Crystal	Symmetry	experimental value	Functional	Remark	Formation energy [eV/atom]
SbTaAs$_2$Cl$_2$	P$\bar{6}$m2, hexagonal	-	rev-vdW-DF2	doubtful: it includes the strain energy of another functional's geometry	-0.21
AlBNAs	P$\bar{6}$m2, hexagonal	-	PET-OMat-S+D3(BJ) (machine-learned potential)	-	-0.15
VMoSeTe$_3$	P3m1, trigonal	-	DFT (LDA)	doubtful: it includes the strain energy of another functional's geometry	-0.37
MnFeP	P4/nmm, tetragonal	-	DFT (LDA)	doubtful: it includes the strain energy of another functional's geometry	-0.59
Sc$_3$SbTe$_6$	R3m, rhombohedral	-	PET-MAD-S 1.6 (machine-learned potential)	doubtful: it includes the strain energy of another functional's geometry	-1.07
GeZrO4	Cmmm	-	SevenNet-0 (machine-learned potential)	-	-2.43
Tl3AsO3	R3m	-	DFT (LDA)	doubtful: it includes the strain energy of another functional's geometry	-0.94
gamma-TiCu	P4/nmm, tetragonal	formation enthalpy -22.25 kJ/mol (calorimetry)	DFT (r2SCAN)	doubtful: it includes the strain energy of another functional's geometry	-0.14
LaEuO$_3$	P3m1, trigonal	-	DFT-PBEsol	-	-3.25
Bi$_2$SbS$_3$	P$\bar{3}$m1, trigonal	-	DFT (LDA)	-	-0.21
Cd$_6$S$_3$SeTe$_2$	P3m1, trigonal	-	PET-OMat-S (machine-learned potential)	-	-0.55
Ta$_2$W$_3$CN$_4$	Amm2, orthorhombic	-	PET-OMat-S (machine-learned potential)	-	-0.58
TaMoSe$_2$Te$_2$	P3m1, trigonal	-	MACE-MPA-0 (machine-learned potential)	doubtful: it includes the strain energy of another functional's geometry	-0.51
PdNi3GeSi3	Pm	-	PET-OMat-S (machine-learned potential)	-	-0.42
delta-tungsten mononitride	P$\bar{6}$m2, hexagonal	formation enthalpy -24.5 kJ/mol (δ, WC-type, 298 K)	AM05	-	-0.39
TaMoTe$_4$	P2/m, monoclinic	-	DFT-PBE	doubtful: it includes the strain energy of another functional's geometry	-0.17
Ga$_2$NP	P$\bar{6}$m2, hexagonal	-	PET-OMAD-S (machine-learned potential)	doubtful: it includes the strain energy of another functional's geometry	0.42
AlNO$_4$	P2$_1$, monoclinic	-	DFT (r2SCAN)	doubtful: it includes the strain energy of another functional's geometry	-1.05
Cu4OS	P-43m	-	DFT-PBEsol	-	-0.21
TiSe$_2$O$_6$	P2$_1$/c, monoclinic	-	DFT (r2SCAN)	doubtful: it includes the strain energy of another functional's geometry	-1.62
B$_3$P$_2$N	Cmc2$_1$, orthorhombic	-	SevenNet-l3i5 (machine-learned potential)	doubtful: it relaxed to a cell whose proportions differ from the given one's by over 8%	-0.25
Hf2NS	Pmm2	-	vdW-DF2	-	-1.41
scandium tantalate	P$\bar{4}$m2, tetragonal	-	DFT-PBEsol	-	-3.16
ordered W$_{0.5}$Mo$_{0.5}$Al$_5$	P312, trigonal	-	DFT (r2SCAN)	-	-0.23
Ti2MoCN2	Imm2	-	DFT (LDA)	doubtful: it includes the strain energy of another functional's geometry	-1.33
ordered AlP$_{0.5}$Sb$_{0.5}$	F$\bar{4}$3m, cubic	-	RPBE	doubtful: it includes the strain energy of another functional's geometry	-0.32
Ag$_2$CoSn	Fm$\bar{3}$m, cubic	-	DFT-PBEsol	-	0.34
CaMgF$_4$	Pmn2$_1$, orthorhombic	-	DFT-PBE	-	-3.60
Ag$_3$Au$_3$Pb$_2$	R3m, rhombohedral	-	PET-OMat-S (machine-learned potential)	-	0.04
Ta$_5$P$_6$	P6$_3$/mcm, hexagonal	-	DFT-PBEsol	-	-0.61
Pd2Si	P63/mmc	Pd2Si (P-62m): formation enthalpy -240 kJ/mol (298 K)	vdW-DF-cx	doubtful: it includes the strain energy of another functional's geometry	-0.52
VFe$_7$B$_4$	Cmm2, orthorhombic	-	revPBE	doubtful: it includes the strain energy of another functional's geometry	-0.28